DFT results

Formula  Symmetry  Case  Method  Remark  Result  observed
C₄H₈N₂S₂  #15  at 6 GPa  HSE06+D3  -  average volume per atom 7.6 Å3/atom  C4H8N2S2 (C2/c) at ambient pressure: volume 9.57 Å³/atom (273 K, diffraction)
CsCl-type plutonium monotelluride  -  -  BLYP  -  Debye characteristic temperature from elastic data 152.2 K  -
low cristobalite (silica)  -  +4.5% shear strain between [001] and [110]  PBEsol+D3  -  effective mass of electrons 0.61 m0  SiO2 (amorphous): electron mass 0.5 m_e (film, tunnelling effective mass, thermally grown thin oxide, Fowler-Nordheim tunnelling)
MgZn₃Se₄  #215  on the lattice of MgZn3Po4  PET-MAD-S 1.6+D3(BJ) (machine-learned potential)  -  bulk modulus 11 GPa  -
C₃H₅N₃O₈  #36  at 4 GPa  r2SCAN+D3(BJ)  doubtful  effective mass of electrons 6.36 m0  -
TiVO₄  #109  +2% uniaxial strain along [100], other dimensions held  MACE-MPA-0 (machine-learned potential)  -  E_strain 3.770 meV/atom; applied uniaxial stress (σ > 0 for tension) 5.008 GPa  -
GeSi₂C₂Sn  #119  -  HISS  doubtful  calculated minimum vertical band gap 0.579 eV  -
LiLuS₂  #166  -4.5% biaxial strain in the (0001) plane, other dimensions held  DFT-PBEsol  -  effective mass of electrons 0.35 m0  -
Ga₄Al₂AsSb₅  #5  +1% biaxial strain in the (001) plane  DFT-PBEsol  -  average volume per atom 28.0 Å3/atom  -
Pb₂Zn₅SeTe₆  #160  -  BEEF-vdW  -  calculated VBM–CBM gap 0.00 eV  -
NbW₃S₅Te₃  #156  +3% biaxial strain in the (0001) plane, other dimensions held  r2SCAN+D3(BJ)  -  avg. NN distance rNN 2.529 Å; shortest center-to-vertex distance in the W coordination polyhedron 2.442 Å; maximum distance from W to its first-shell neighbors 2.728 Å  -
Ti₂VS₂Se₄  #156  -  PBEsol+DMFT  -  largest paramagnetic-state d-shell local moment at long times 0.613 Bohr magnetons; largest instantaneous d-shell magnetic moment 1.864 Bohr magnetons; m*/m_band 1.538  -